Calculated properties

At the PET-OMAD-S (machine-learned potential) level, fluorite-type PtSn2 (Fm-3m) shows a modulus of rigidity (Hill average) of 14.30 GPa, a polycrystalline Young's modulus (Hill) of 40.81 GPa, an elastic constant C11 of 122.8 GPa, an elastic constant C12 of 77.65 GPa, an elastic constant C44 of 10.46 GPa and a Poisson's ratio (Voigt–Reuss–Hill average) of 0.427. According to PET-OMat-S (machine-learned potential), orthorhombic N2TaV (Pmm2) has a modulus of rigidity (Hill average) of 223.4 GPa, a polycrystalline Young's modulus (Hill) of 547.3 GPa, a Poisson's ratio (Voigt–Reuss–Hill average) of 0.225, a polycrystalline longitudinal elastic wave velocity v_l of 7.580 km/s, a transverse acoustic velocity v_T in polycrystalline form of 4.516 km/s and a Debye temperature from elastic constants of 694.3 K. At the PET-OMAD-S (machine-learned potential) level, hexagonal CdGeLa (P63mc) shows a modulus of rigidity (Hill average) of 36.95 GPa, a polycrystalline Young's modulus (Hill) of 92.75 GPa, an elastic constant C11 of 133.1 GPa, an elastic constant C12 of 57.55 GPa, an elastic constant C13 of 40.08 GPa and an elastic constant C33 of 67.62 GPa. According to DFT-PBE, perovskite CdCsF3 has a modulus of rigidity (Hill average) of 23.51 GPa, a polycrystalline Young's modulus (Hill) of 61.46 GPa, an elastic constant C11 of 92.07 GPa, an elastic constant C12 of 33.63 GPa and an elastic constant C44 of 20.32 GPa. Measurements on it find a shear modulus of 28.04 GPa (cubic perovskite, 298 K, Hill average of single-crystal elastic constants, ultrasonic pulse), a C11 of 107.8 GPa (elastic wave velocities), a C12 of 40.5 GPa (elastic wave velocities) and a C44 of 25 GPa (elastic wave velocities). According to DFT-PBEsol, TeZn has a modulus of rigidity (Hill average) of 24.18 GPa, a polycrystalline Young's modulus (Hill) of 62.59 GPa, an elastic constant C11 of 71.61 GPa, an elastic constant C12 of 40.28 GPa and an elastic constant C44 of 32.35 GPa. In the lab, TeZn (F-43m) shows a shear modulus of 23.4 GPa, a Young's modulus of 61.3 GPa (bulk sample, nanoindentation), a C11 of 71.3 GPa (300 K), a C12 of 40.7 GPa (cubic) and a C44 of 31.2 GPa (300 K). According to DFT-PBEsol, tetragonal AsB2N (P-4m2) (+2% equibiaxial strain in (001)) has a modulus of rigidity (Hill average) of 160.4 GPa, a polycrystalline Young's modulus (Hill) of 372.2 GPa, an elastic constant C11 of 388.8 GPa, an elastic constant C12 of 41.47 GPa, an elastic constant C13 of 96.50 GPa and an elastic constant C33 of 402.7 GPa. At the MACE-MPA-0 (machine-learned potential) level, hexagonal Mo3N4Nb (P-6m2) shows a modulus of rigidity (Hill average) of 194.6 GPa, a polycrystalline Young's modulus (Hill) of 501.2 GPa, an elastic constant C11 of 622.9 GPa, an elastic constant C12 of 255.2 GPa, an elastic constant C13 of 244.0 GPa and an elastic constant C33 of 837.4 GPa. At the PET-OMat-S (machine-learned potential) level, trigonal Ag2IrRh (P3m1) shows a modulus of rigidity (Hill average) of 59.59 GPa, a polycrystalline Young's modulus (Hill) of 158.8 GPa, an elastic constant C11 of 292.2 GPa, an elastic constant C12 of 127.5 GPa, an elastic constant C13 of 90.76 GPa and an elastic constant C33 of 237.6 GPa. According to PET-OMAD-S (machine-learned potential), tetragonal As2In3Sb (I-4m2) has a modulus of rigidity (Hill average) of 21.82 GPa, a polycrystalline Young's modulus (Hill) of 56.83 GPa, an elastic constant C11 of 82.54 GPa, an elastic constant C12 of 23.11 GPa, an elastic constant C13 of 38.70 GPa and an elastic constant C33 of 65.63 GPa. According to PET-OMAD-S (machine-learned potential), rock-salt NbC (Fm-3m) (at 2 GPa) has a modulus of rigidity (Hill average) of 137.2 GPa, a polycrystalline Young's modulus (Hill) of 352.5 GPa, an elastic constant C11 of 555.1 GPa, an elastic constant C12 of 132.5 GPa, an elastic constant C44 of 102.0 GPa and a Poisson's ratio (Voigt–Reuss–Hill average) of 0.285. As measured, NbC (Fm-3m) at ambient pressure has a shear modulus of 182 GPa and a Young's modulus of 580 GPa. As measured, NbC (fcc, Fm-3m) at ambient pressure has a Poisson's ratio of 0.21. As measured, NbC (rock salt, Fm-3m) at ambient pressure has a C11 of 620 GPa (single crystal), a C12 of 200 GPa (single crystal) and a C44 of 150 GPa (single crystal). According to DFT-PBEsol, cubic NbO (Pm-3m) (at 3 GPa) has a modulus of rigidity (Hill average) of 160.7 GPa, a polycrystalline Young's modulus (Hill) of 404.3 GPa, an elastic constant C11 of 605.3 GPa, an elastic constant C12 of 115.7 GPa, an elastic constant C44 of 120.4 GPa and a Poisson's ratio (Voigt–Reuss–Hill average) of 0.258. According to PET-MAD-S 1.6 (machine-learned potential), trigonal BNbTi (P3m1) has a modulus of rigidity (Hill average) of 60.48 GPa, a polycrystalline Young's modulus (Hill) of 158.8 GPa, an elastic constant C11 of 283.5 GPa, an elastic constant C12 of 87.64 GPa, an elastic constant C13 of 68.07 GPa and an elastic constant C33 of 263.4 GPa. According to DFT-PBE, cubic CsI (Fm-3m) has a modulus of rigidity (Hill average) of 4.02 GPa, a polycrystalline Young's modulus (Hill) of 10.40 GPa, an elastic constant C11 of 19.36 GPa, an elastic constant C12 of 2.79 GPa and an elastic constant C44 of 2.37 GPa. Experiment gives CsI (CsCl type, Pm-3m) a shear modulus of 7.3 GPa. Experiment gives CsI (Pm-3m) a Young's modulus of 18 GPa. According to DFT-PBEsol, RbBr (Fm-3m) (on the lattice of RbI) has a modulus of rigidity (Hill average) of 4.18 GPa, a polycrystalline Young's modulus (Hill) of 9.53 GPa, an elastic constant C11 of 9.02 GPa, an elastic constant C12 of 2.10 GPa and an elastic constant C44 of 4.75 GPa. Experimentally, unstrained RbBr (NaCl structure, Fm-3m) has a Young's modulus of 16.71 GPa (polycrystal, 298 K, Voigt-Reuss-Hill average of single-crystal constants, from single-crystal elastic constants). Experimentally, unstrained RbBr (rock salt, Fm-3m) has a shear modulus of 6.35 GPa (single crystal, 300 K, Hill average of measured single-crystal constants, ultrasonic pulse). According to PET-OMat-S+D3(BJ) (machine-learned potential), ScInGaN3 (P3m1) has a modulus of rigidity (Hill average) of 95.77 GPa, a polycrystalline Young's modulus (Hill) of 246.6 GPa, an elastic constant C11 of 347.3 GPa, an elastic constant C12 of 144.7 GPa, an elastic constant C13 of 98.51 GPa and an elastic constant C33 of 364.2 GPa. At the DFT-PBE level, CaO shows a modulus of rigidity (Hill average) of 74.35 GPa, a polycrystalline Young's modulus (Hill) of 180.7 GPa, an elastic constant C11 of 202.4 GPa, an elastic constant C12 of 57.58 GPa and an elastic constant C44 of 75.67 GPa. Experiment gives CaO (Fm-3m) a shear modulus of 81 GPa, a Young's modulus of 181 GPa (polycrystal, 273 K), a C11 of 224 GPa (cubic), a C12 of 60 GPa and a C44 of 81 GPa (single crystal, single-crystal ultrasonics).